Calculated properties

With GGA-PBEsol, we obtain for tetragonal Ru₂SnPb₃O₉ (#123) (ε_biax = -1% in the (100) plane) a magnetic moment of 0.24 Bohr magnetons per atom.
With LDA, we obtain for trigonal VMo₃S₇Se (#156) a magnetic moment of 0.00 Bohr magnetons per atom.
With GGA-PBE, we obtain for rhombohedral NiFe (#166) a magnetic moment of 1.63 Bohr magnetons per atom. In the lab, NiFe (alloy, Fm-3m) shows a saturation moment per atom of 1.64 μB (magnetic induction).
Calculations on tetragonal ReLi₄O₄ (#87) with GGA-PBEsol yield a magnetic moment of 0.01 Bohr magnetons per atom.
With GGA-PBE, we obtain for calcite-type VBO3 (R-3c) (+1% biaxial strain in the (0001) plane) a magnetic moment of 0.40 Bohr magnetons per atom. Experimentally, unstrained VBO3 (R-3c) has a net moment of 0.362 μB/atom (from static magnetisation).
With GGA-PBEsol, we obtain for orthorhombic AlFe₂Bi₃O₉ (#65) a magnetic moment of 0.40 Bohr magnetons per atom.
Calculations on rhombohedral Ni₃MnLi₄O₈ (#166) with PBE+U yield a magnetic moment of 0.44 Bohr magnetons per atom.
With GGA-PBE, we obtain for Ca2Ni2Zn (C2/c) a magnetic moment of 0.00 Bohr magnetons per atom.
Calculations on tetragonal RuHfSr₂O₆ (#87) with PW91 yield a magnetic moment of 0.20 Bohr magnetons per atom.
Calculations on cubic FeHfSr₂O₆ (#225) ((001) biaxial strain, ε∥ = +1.6%, ε⊥ = 0) with GGA-PBEsol yield a magnetic moment of 0.20 Bohr magnetons per atom.
Calculations on orthorhombic Hg₂MnGe₂ (#69) with GGA-PBE (remark: not the ground state) yield a magnetic moment of 0.16 Bohr magnetons per atom.
Calculations on orthorhombic VNiNa₂O₄ (#74) with r²SCAN yield a magnetic moment of 0.38 Bohr magnetons per atom.